Simulation summary

Crystal	Symmetry	System	lab value	Functional	Mean atomic volume [A^3/atom]
Ti$_5$Co	#123	-	-	DFT (r2SCAN)	16
Sc$_3$SiTe$_2$	#71	-	-	N12	22
cubic CaZrO3	Pm-3m	-	volume = 12.99 Å³/atom (diffraction)	DFT (r2SCAN)	14
LiTiRhPb	F-43m	-	-	PET-OMat-S (machine-learned potential)	16
MgZnZr6O2	Fm-3m	-	-	vdW-DF-cx	18
Ti$_3$NiRh$_2$	#123	-	-	DFT (r2SCAN)	14
YSc$_2$In$_3$N$_6$	#164	-	-	r2SCAN+rVV10	12
Pb2SnSSe2	P-3m1	-1% biaxial strain in the (10-10) plane	-	optB86b-vdW	27
Lu2PdAg	P4/mmm	-	-	MACE-MPA-0 (machine-learned potential)	22
NaAsSe$_2$	#160	-	NaAsSe2 (Pc): volume = 25.47 Å³/atom (100 K, diffraction)	hybrid DFT (HSE06)	23
SrCa2O3	P-3m1	-	-	DFT (r2SCAN)	15
W$_4$Rh	#87	-	-	DFT (r2SCAN)	16
TaNi$_6$Zn	#187	-	-	DFT (r2SCAN)	12
WNi$_3$Cu$_2$	#123	-	-	DFT (r2SCAN)	12
Pd$_3$AuZn$_4$	#123	-	-	DFT (LDA)	14
Rh$_3$As$_2$	#164	-	-	SevenNet-0 (machine-learned potential)	16
Hf$_2$Pd$_2$LiAg	#38	-	-	DFT (PBEsol)	17
LiCu$_2$PSe$_4$	#121	-	-	PET-MAD-S 1.6+D3(BJ) (machine-learned potential)	21
Sr$_2$ScO$_3$Cl	#129	-	-	MACE-MPA-0 (machine-learned potential)	17
Ag$_2$ZnPbSe$_4$	#121	at 3 GPa	-	optPBE-vdW	27
Al$_2$BN$_2$P	#44	-	-	DFT (r2SCAN)	11
BaLaIr$_2$Ge$_2$	#99	-	-	BEEF-vdW	24
Ta$_4$P$_4$Te$_3$Se	#5	-	-	SG4	18
LaK2RbI6	R3	-	-	DFT (r2SCAN)	52
CH$_5$NO$_2$	#7	-	-	rVV10	9
Li$_2$SnSTe$_2$	#156	-	-	DFT (r2SCAN)	24
Be$_2$SSe	#115	at 3 GPa	-	SCAN	15
Ga$_5$P$_4$Sb	#82	-	-	GFN1-xTB (tight binding)	24
β-TiCu$_3$	-	-	-	PET-OMAD-S (machine-learned potential)	12
FeRuRhGe	#216	-	-	MACE-MPA-0 (machine-learned potential)	14
La$_4$Te$_2$Se$_2$HF$_3$	#8	-	-	PET-MAD-S 1.6 (machine-learned potential)	23
HgTe	F-43m	-	volume = 34.01 Å³/atom (diffraction)	hybrid DFT (HSE06)	35